Calculated properties

According to GGA-PBE, HoRh [Pm-3m] has a volume of 19.8 Å³/atom. When it is measured, the volume is 19.44 Å³/atom (diffraction).

According to GGA-PBE, IrBe [P213] has a bulk modulus of 236 GPa.